Simulation summary

HSE06 predicts that TbMoO₄Cl [C2/m] (remark: 4f levels left out) has a calculated E_g (direct) of 4.35 eV and a calculated E_g (with SOC) of 3.97 eV.
r2SCAN gives CaZn2Sb2 [P-3m1] a calculated E_g (direct) of 0.14 eV. In experiments on it, the band gap is 0.26 eV (polycrystal, thermal gap from the Seebeck maximum).